* zinc blende boron phosphide (F-43m), uniaxial strain ∥ [111]: +1%: GGA-PBEsol E(ε) − E(0) 1.314 meV per atom, stress along the uniaxial loading direction (positive for tension) 4.029 GPa
* cubic Mg3O4Sr (Pm-3m): SevenNet-l3i5+D3(BJ) (machine-learned potential) bulk modulus B0 117 GPa
* trigonal Mo2Ta (P-3m1): GGA-PBEsol electronic density of states near the Fermi level (within about 0.2 eV) 0.504 states/eV per atom, Fermi velocity averaged over the Fermi surface 7.355 10⁵ m/s, VRH shear modulus G 106.5 GPa, E_VRH 280.9 GPa, C11 400.1 GPa, C12 179.9 GPa
* NaCl-type rubidium iodide, at 4 gigapascals: GGA-PBEsol effective mass of electrons 0.48 m_e; vs expt.: RbI (Fm-3m) at ambient pressure: electron mass = 0.365 mₑ (the bare band mass, the polaron's being 0.72)
* In2BP3 (I-4m2): PBE+D3 C33 154.3 GPa, C44 44.90 GPa, Poisson's ratio νH in the Hill approximation 0.290, Vickers hardness (empirical model) 5.910 GPa, speed of sound (longitudinal, polycrystalline) 5.423 km s⁻¹, transverse wave speed cT in a polycrystalline solid 2.950 km s⁻¹
* C15 Bi2K: GGA-PBEsol (remark: doubtful) electronic density of states near the Fermi level (within about 0.2 eV) 0.298 states/eV per atom
* hexagonal Ga2Y (P6/mmm): r²SCAN electronic density of states near the Fermi level (within about 0.2 eV) 0.361 states/eV per atom, Fermi velocity averaged over the Fermi surface 6.849 10⁵ m/s, isotropically averaged Drude plasma energy 4.878 eV, unscreened plasma energy in the basal plane 5.128 eV, c-axis unscreened plasma energy 4.333 eV, product of resistivity and electron mean free path, averaged over directions 15.30 10⁻¹⁶ Ω m²
* monoclinic AsBaBiMg2 (C2/m): GGA-PBEsol transverse wave speed cT in a polycrystalline solid 2.301 km s⁻¹, Debye temperature from elastic constants 244.9 K, hole eff. mass (directional harmonic avg.) 0.161 m_e
* D022 tantalum trialuminide: GGA-PBEsol a-axis lattice constant 3.830 Å, cell parameter along the c axis 8.505 Å, theoretical density 6.971 g cm⁻³, average nearest-neighbor distance ⟨dNN⟩ 2.708 Å; vs expt.: a = 3.84, c = 8.56 Å (DO22), density = 7.02 g/cm³ (given as specific gravity)
* 2H-tin disulfide, +1.5% (0001) biaxial strain, out-of-plane dimension fixed: DFT-LDA hole eff. mass (directional harmonic avg.) 0.414 m_e, E(ε) − E(0) 5.031 meV per atom, direction-averaged in-plane stress σip (positive for tension) 2.405 GPa
* tetragonal C2SiTi (P-4m2): GGA-PBE lowest q = 0 optical phonon frequency ν_opt (minus sign if imaginary) 265.7 cm^-1
* B1 barium telluride, at 1 gigapascals: GGA-PBEsol mean atomic volume 40.7 Å3/atom; vs expt.: BaTe (Fm-3m) at ambient pressure: volume = 42.62 Å³/atom (diffraction)
* trigonal Bi2CaMg2 (P-3m1): PBEsol+D3(BJ) computed band gap Eg 0.62 eV
* cubic Br4K3Li (Pm-3m): GGA-PBE formation energy -1.70 eV atom⁻¹
* tetragonal lithium metaborate (I-42d), (001) plane strained biaxially by +1.5%: HSE06@PBE computed band gap Eg 9.27 eV; vs expt.: unstrained LiBO2 (P21/c): optical gap = 7.56 eV (vacuum-UV transmission cutoff)
* L12 Cu3Pd, (001) plane strained biaxially by -0.8%: r²SCAN lowest q = 0 optical phonon frequency ν_opt (minus sign if imaginary) 145.7 cm^-1